Simulation summary

compound, space group, case, functional, remark, result, observed
ordered NbSe₀.₂₅S₁.₇₅, #156, -, HSE06+D3(BJ), -, calculated band gap 0.00 eV, -
HfTa2TiSe8, Cm, "sheet, 1 layer", r²SCAN+D3(BJ), -, work function 5.06 eV, -
SrCuInSe₃, #11, "(0 1 0) surface plane, 8.1 Å thick film", r2SCAN, -, surface energy 0.43 J/m², -
GaAl7N8, Fmm2, "neutral Ga-on-Al antisite (site 3 of 4), 64-atom cell", HSE06, -, calculated widest gap near the Fermi level 4.311 eV; calculated gap between filled and empty levels 4.311 eV, -
AgSb₂Te₄, #166, "atomically thin sheet, 1 monolayer", r²SCAN+D3(BJ), -, density of states within about 0.2 eV of the Fermi level 0.418 states/eV per atom, -
Cr4N, Fdd2, "(110) surface, 9.4 Å film", HSE06, -, calculated band gap 0.00 eV, -
Zr2PbO2, I4/mmm, "neutral Zr-on-Pb antisite, 25-atom cell", r2SCAN, "doubtful: the average over energy may be far from the value at the Fermi level itself, and can even change the other way", density of states within about 0.4 eV of the Fermi level 0.457 states/eV per atom, -
rock-salt indium monoarsenide, -, -, HSE06, doubtful, density of states within about 0.4 eV of the Fermi level 0.376 states/eV per atom, -
Cs₃Rb₂AuBi₂, #166, -, PBEsol, -, volume 43.5 Å³ per atom, -
Tl₂ZnF₄, #139, "(0 0 1) surface plane, 20.7 Å thick film", LDA, -, surface energy 0.18 J/m², -
Ca6ZnAl, C2/m, "neutral Al vacancy, 32-atom cell", HISS, -, density of states within about 0.4 eV of the Fermi level 0.682 states/eV per atom, -
Sc₆Ge₂PS₃, #2, -, GAM, -, density of states within about 0.4 eV of the Fermi level 0.291 states/eV per atom, -
TaNbCo, #69, "(1 1 0) surface plane, 4.3 Å thick film", r2SCAN, -, surface energy 2.77 J/m², -
B5P2As2Sb, Imm2, "Ga substituting for B (next to 2 As and 2 Sb), 1 in 25", HSE06, doubtful: it includes the strain energy of another functional's geometry, substitution energy 1.38 eV, -
Ta₂AgF₁₂, #2, "atomically thin sheet, 1 monolayer", HSE06+D3(BJ), -, calculated band gap 0.00 eV, -
Nb₂Sn₃S₇Se₃, #8, "atomically thin sheet, N = 2 layers", HSE06+D3(BJ), -, calculated band gap 0.34 eV, -
K₃AgAu₂As₂, #12, -, PET-OMat-S (machine-learned potential), -, shear modulus (Hill average) 7.99 GPa; Young's modulus (Hill average) 21.14 GPa; highest zone-centre vibration of the computed cell 219.6 cm⁻¹; energy of mixing from K3Au3As2 and K3Ag3As2 in the R-3m structure -7.736 meV/atom; Poisson's ratio (Hill average) 0.323; longitudinal speed of sound in a polycrystal 2.361 km/s, -
CaPt₃P, #107, "neutral P self-interstitial, vs. pure elements, 25 atoms/cell", TM, doubtful: it includes the strain energy of another functional's geometry, formation energy 1.39 eV, -
Pt₂NiAg, #166, -, PET-OMat-S (machine-learned potential), -, elastic constant C44 42.50 GPa; Poisson's ratio (Hill average) 0.345; longitudinal speed of sound in a polycrystal 4.125 km/s; transverse speed of sound in a polycrystal 2.005 km/s; elastic Debye temperature 272.3 K, -
1T-chromium ditelluride, -, "neutral interstitial H atom, 27-atom simulation cell", r2SCAN, -, density of states within about 0.4 eV of the Fermi level 0.394 states/eV per atom; spin polarisation near the Fermi level 31.75 %; largest spin moment on one atom 3.082 μB, -
YRuCu, #12, -, r2SCAN, -, density of states within about 0.4 eV of the Fermi level 0.621 states/eV per atom, -
strontium metaantimonate, #12, -, HSE06, -, calculated band gap 3.64 eV, "SrSb2O6 (P-31m): band gap 5.0 eV (powder, optical)"
Si4C, R-3m, "(11-20) surface, 5.2 Å film", HSE06, -, calculated band gap 0.00 eV, "Si0.8C0.2 (alloy, amorphous): band gap 2.0 eV (film, plasma-deposited from SiH4 and C2H4)"
Nb₂W₂Mo₃C₇, #156, -, r2SCAN, -, density of states within about 0.4 eV of the Fermi level 0.349 states/eV per atom, -
Pd₇Ag₂, #162, -, PBEsol, -, lowest optical phonon at the zone centre (negative if imaginary) 83.77 cm⁻¹, -
Fe₄Pt₅Ni₄, #87, "(1 0 1) surface plane, 3.4 Å thick film", r2SCAN, -, work function 4.62 eV, -
TiVC, #119, "neutral C-site vacancy (next to 4 Ti and 2 V), vs. pure elements, 30 atoms/cell", LDA, doubtful: it includes the strain energy of another functional's geometry, formation energy 2.75 eV, -
RhPdNi2Ge2, P4mm, "neutral Rh vacancy, 24-atom cell, from the pure elements", LDA, doubtful: it includes the strain energy of another functional's geometry, formation energy 1.20 eV, -
NbVCo₂Ge₂, #6, "substitutional Ni impurity at the Co site (site 1 of 8), substituted fraction x = 1/16", HSE06, doubtful: it includes the strain energy of another functional's geometry, substitution energy 0.42 eV, -
Hg₃Zn₂SeTe₄, #44, -, PBEsol, -, volume 30.5 Å³ per atom, -
Ti₂CoCu₃Al₂, #6, "neutral Ti-site vacancy (next to 4 Al, 6 Cu and 4 Ti), vs. pure elements, 32 atoms/cell", r²SCAN+rVV10, -, formation energy 2.02 eV, -
Ti₃Mn₃Cr₂, #166, -, optB88-vdW, doubtful: it includes the strain energy of another functional's geometry, energy of mixing from Ti3Cr5 and Ti3Mn5 in the Im-3m structure -62.41 meV/atom, -